Formula, Space group, Case, experiment, Theory, Theoretical direct band gap [eV]
ZnBeS2, P-4m2, "under uniaxial strain of -3.6% in the [001] direction, other dimensions fixed", -, HSE06 hybrid DFT, 4.030
HgAl2Te4, I-4, -, -, DFT (PBEsol), 1.162
ZnMgO2, P3m1, -, "ZnMgO2 (alloy, P63mc): band gap = 4.5 eV (film)", DFT (PBEsol), 1.692
CdS, P6_3/mmc, -, "CdS (wurtzite, P63mc): band gap = 2.42 eV (at Γ)", DFT (PBEsol), 0.648
rock-salt CaO, -, uniaxially strained by -0.8% along [111], "unstrained CaO (Fm-3m): smallest direct gap = 7.08 eV (assigned to Γ though others put the least direct gap at X, at an unstated temperature)", PBE0@PBE, 6.756
antifluorite Rb2Se, -, -, -, PBEsol0, 3.571
wurtzite CdSe, -, under 3 GPa, CdSe (P63mc) at ambient pressure: band gap = 1.7 eV (300 K), WC, 0.599
Al2GaP2As, Cm, -, -, DFT (PBEsol), 1.558
BeWO4, F-43m, -, -, GW (G0W0 from PBE), 7.156
rock-salt CaSe, Fm-3m, uniaxially strained by +1.5% along [001], "unstrained CaSe (NaCl structure, Fm-3m): smallest direct gap = 4.9 eV (2 K, at X)", optB88-vdW, 2.954
zinc-blende AlP, F-43m, uniaxially strained by +1% along [001], "unstrained AlP (zincblende, F-43m): smallest direct gap = 3.62 eV (300 K, excitonic gap, photoluminescence)", HSE06@PBE, 4.093
rhombohedral TiBaO3, R3m, +1% (0001) biaxial strain, "unstrained TiBaO3 (P4mm): smallest direct gap = 3.05 eV (298 K, optical absorption)", GW (G0W0 from LDA), 4.452
hexagonal diamond Si, -, uniaxially strained by +1.5% along [11-20], unstrained Si (Fd-3m): smallest direct gap = 3.3 eV (298 K), MS2, 1.486
GeSiC2, P-4m2, uniaxially strained by -0.5% along [001], -, DFT (PBEsol), 1.742
HgMgS2, P-4m2, -2% (001) biaxial strain, -, GW (G0W0 from PBE), 1.975
Ga2AlAs3, I-4m2, -, -, HSE06@PBE, 1.629
zinc-blende ZnSe, F-43m, +0.8% biaxial strain in the (001) plane, "unstrained ZnSe (zincblende, F-43m): band gap = 2.7 eV (298 K)", HSE06@PBE, 2.295
ZnGeN2, R-3m, +1.2% (0001) biaxial strain, unstrained ZnGeN2 (Pna21): band gap = 3.2 eV, mBJ, 2.265
antifluorite Mg2Si, -, -2.4% (001) biaxial strain, "unstrained Mg2Si (Fm-3m): smallest direct gap = 2.17 eV (roughly, at 77 K, by reflectivity)", HSE06 hybrid DFT, 2.664
löllingite-type RuAs2, -, "under biaxial strain of +2% in the (001) plane, other dimensions fixed", -, vdW-DF-cx, 0.776
Mg2SiO4, Fd-3m, +1.6% uniaxial strain along [001], "unstrained Mg2SiO4 (forsterite, Pnma): band gap = 8.4 eV (single crystal)", HSE06@PBE, 6.828
AlInN2, R3m, -, "Al0.5In0.5N (alloy, wurtzite, P63mc): optical gap = 2.56 eV (film, sputtered on sapphire, degenerate n-type 10^20-10^21 cm-3, Burstein-Moss shifted)", PBE0@PBE, 2.539
LiKSe, P4/nmm, keeping the KLiTe lattice, -, GW (G0W0 from PBEsol), 3.289
TiSiC2, P-4m2, -, -, GW (G0W0 from PBE), 1.184
LiI, Fm-3m, under 2 GPa, "LiI (NaCl structure, Fm-3m) at ambient pressure: band gap = 6.1 eV", WC+SOC, 4.104
SnSiO4, I-4, "-3.6% uniaxial strain along [001], other dimensions held", -, DFT (PBEsol), 3.580
HgK4P2, R-3m, -, -, GLLB-SC, 3.178
RbO3Cl, R3m, -, -, HSE06 hybrid DFT, 6.851
Ca2BaAs2, P-3m1, -, -, optB88-vdW, 1.473
SiC, P-6m2, -, "SiC (3C, F-43m): smallest direct gap = 6.0 eV (298 K)", GFN1-xTB (tight binding), 2.285
cubic CdTe, -, -, band gap = 1.44 eV, DFT (PBEsol), 0.625
zinc-blende ZnO, -, under 6 GPa, "ZnO (zinc blende, F-43m) at ambient pressure: band gap = 3.27 eV", HSE06@PBE, 2.551